{"formula": "PbSnSSe", "sg": "Cm", "xc": "GGA-PBEsol", "polycrystalline shear modulus in the Voigt-Reuss-Hill approximation [GPa]": 31.91, "E_Hill [GPa]": 80.75, "VRH Poisson's ratio": 0.265, "longitudinal sound velocity vl (polycrystalline) [km s⁻¹]": 3.778, "speed of sound (shear waves, polycrystal) [km s⁻¹]": 2.136, "θD^el [K]": 238.9}
{"formula": "monoclinic calcium carbide-III", "case": "N substituting for C (N_C) (5-fold site), 1/16 substitution", "xc": "DFT-LDA", "remark": "doubtful: it includes the strain energy of another functional's geometry", "energy of substitution [eV]": -2.19}
{"formula": "IrFeV6", "sg": "Pm-3", "xc": "r2SCAN meta-GGA", "incompressibility [GPa]": 244}
{"formula": "PdMoTiZr", "sg": "F-43m", "xc": "SevenNet-0 (machine-learned potential)", "softest optical mode frequency at q = 0 (negative if unstable) [1/cm]": 64.85}
{"formula": "(110) GaIrFeTi surface", "sg": "F-43m", "case": "slab thickness = 8.4 Å", "xc": "r2SCAN meta-GGA", "remark": "doubtful", "WF [eV]": 4.61}
{"formula": "aluminum diboride", "sg": "P6/mmm", "case": "Au substituting for Al (Au_Al), 1/24 substitution", "xc": "r2SCAN meta-GGA", "a [Å]": 3.003, "c [Å]": 3.287, "average bond length at the dopant site (12 nearest neighbors) [Å]": 2.472, "ΔV/V (per-atom volumes) [%]": 1.216}
{"formula": "WTi2VO8", "sg": "Cmmm", "case": "(100) surface, 9.8 Å film", "xc": "r2SCAN meta-GGA", "remark": "not the ground state", "ionization potential [eV]": 5.18}
{"formula": "ZrHfS4", "case": "neutral Hf vacancy (V_Hf) in a sheet, supercell size: 24 atoms, reference: pure elements", "xc": "r2SCAN+D3(BJ)-ATM", "remark": "doubtful: it includes the strain energy of another functional's geometry", "defect formation energy [eV]": 8.16}
{"formula": "AgInTe2", "sg": "P21", "xc": "r2SCAN meta-GGA", "mean atomic volume [Å³/atom]": 34.3, "measured": "AgInTe2 (I-42d): volume 33.02 Å³/atom (diffraction)"}
{"formula": "CrPd2O6", "sg": "C2/m", "case": "sheet, 3 layers", "xc": "r2SCAN+rVV10", "maximum atom-resolved spin moment [Bohr magnetons]": 1.937}
{"formula": "ZnBa2O2Cl2", "sg": "C2/m", "case": "neutral Ba vacancy (V_Ba), calculated in a cell of 28 atoms", "xc": "r2SCAN meta-GGA", "net spin magnetic moment per cell [Bohr magnetons]": 2, "maximum atom-resolved spin moment [Bohr magnetons]": 0.618}
{"formula": "beta-bismuth niobate", "case": "Sb substituting for Bi (Sb_Bi) (6-fold site), 1/4 substitution", "xc": "r2SCAN meta-GGA", "energy of substitution [eV]": 0.18}
{"formula": "Bi2NiF8", "sg": "C2/m", "xc": "rVV10", "remark": "not the ground state", "heat of formation [eV per atom]": -2.28}
{"formula": "D0c AlPt3", "xc": "DFT-LDA", "mean density of states in a window of roughly ±0.4 eV centred on EF [states/eV per atom]": 0.490}
{"formula": "monoclinic double perovskite NbInSr2O6", "xc": "r2SCAN50", "calculated largest energy gap near the Fermi level [eV]": 8.687, "calculated HOMO-LUMO energy gap ΔEHL [eV]": 8.687}
{"formula": "Zn5NbHf4", "sg": "P4/mmm", "xc": "GGA-PBEsol", "mean density of states in a window of roughly ±0.4 eV centred on EF [states/eV per atom]": 0.574}
{"formula": "IrLaSbO", "sg": "P4/nmm", "case": "neutral Sb on the Ir site (Sb_Ir), supercell size: 32 atoms, reference: pure elements", "xc": "HSE06 hybrid DFT", "remark": "doubtful: it includes the strain energy of another functional's geometry", "defect formation energy [eV]": 2.28}
{"formula": "TaTi", "sg": "P4/mmm", "case": "neutral Ta vacancy (V_Ta) (14-fold site), calculated in a cell of 32 atoms", "xc": "GGA-PBEsol", "mean density of states in a window of roughly ±0.4 eV centred on EF [states/eV per atom]": 1.514}
{"formula": "V2Zr4C3N3", "sg": "P3m1", "case": "neutral N vacancy (Vac_N) (next to 6 V), calculated in a cell of 36 atoms", "xc": "PBEsol+DMFT", "highest long-lived on-site d-electron moment in the paramagnetic (PM) phase [Bohr magnetons]": 1.393, "max. d-shell μ_inst [Bohr magnetons]": 2.155}
{"formula": "D022 niobium trialuminide", "sg": "I4/mmm", "case": "Zr substituting for Al (Zr_Al) (site 1 of 2), 1/27 substitution", "xc": "r2SCAN meta-GGA", "energy of substitution [eV]": 0.98}
{"formula": "hexagonal yttrium indium oxide", "sg": "P63cm", "case": "Sb substituting for In (Sb_In), 1/6 substitution", "xc": "HSE06 hybrid DFT", "calculated largest energy gap near the Fermi level [eV]": 2.178, "calculated HOMO-LUMO energy gap ΔEHL [eV]": 2.178, "measured": "undoped YInO3 (P63cm): band gap 3.8 eV (powder, diffuse reflectance edge)"}
{"formula": "(11-20) AuBa3 surface", "sg": "R-3m", "case": "slab thickness = 9.2 Å", "xc": "HSE06 hybrid DFT", "remark": "doubtful: it includes the strain energy of another functional's geometry", "surface energy per unit area [J/m2]": 0.38}
{"formula": "Al3Ga2PSb3As", "sg": "C2", "xc": "HSE06 hybrid DFT", "mean atomic volume [Å³/atom]": 25.9}
{"formula": "A15 IrNb3", "case": "Re substituting for Ir (Re_Ir), 1/8 substitution", "xc": "PET-OMAD-S (machine-learned potential)", "energy of substitution [eV]": 0.99}
{"formula": "Si7Ge3Sn4", "sg": "P1", "case": "neutral Si vacancy (V_Si) (site 7 of 7), supercell size: 28 atoms, reference: pure elements", "xc": "HSE06 hybrid DFT", "remark": "doubtful: it includes the strain energy of another functional's geometry", "defect formation energy [eV]": 1.08}
{"formula": "In2STe2", "sg": "Fdd2", "case": "neutral Ne interstitial, 30-atom cell, from the pure elements", "xc": "GGA-PBEsol", "defect formation energy [eV]": 0.06}
{"formula": "Ca4GeS5", "sg": "I4", "xc": "PET-OMAD-S (machine-learned potential)", "mean atomic volume [Å³/atom]": 22.0}
{"formula": "(110) Ga2YLa surface", "sg": "P4/mmm", "case": "slab thickness = 5.1 Å", "xc": "optB88-vdW", "WF [eV]": 3.18}
{"formula": "Y2O3", "sg": "R-3c", "xc": "GGA-PBEsol", "heat of formation [eV per atom]": -3.61, "measured": "Y2O3 (Ia-3): formation enthalpy -1905.3 kJ/mol (298 K)"}
{"formula": "Cs2K2CdP2", "sg": "R-3m", "case": "(11-20) surface, 11.5 Å film", "xc": "r2SCAN meta-GGA", "ionization potential [eV]": 2.54}
{"formula": "AlIn2Mg9", "sg": "P4/mmm", "case": "neutral N interstitial (N_i), calculated in a cell of 48 atoms", "xc": "GGA-PBEsol", "mean density of states in a window of roughly ±0.4 eV centred on EF [states/eV per atom]": 0.411}
{"formula": "PdNbGe", "sg": "P-62m", "case": "neutral Nb on the Ge site (Nb_Ge) (next to 3 Nb and 6 Pd), supercell size: 27 atoms, reference: pure elements", "xc": "r2SCAN meta-GGA", "defect formation energy [eV]": 2.31}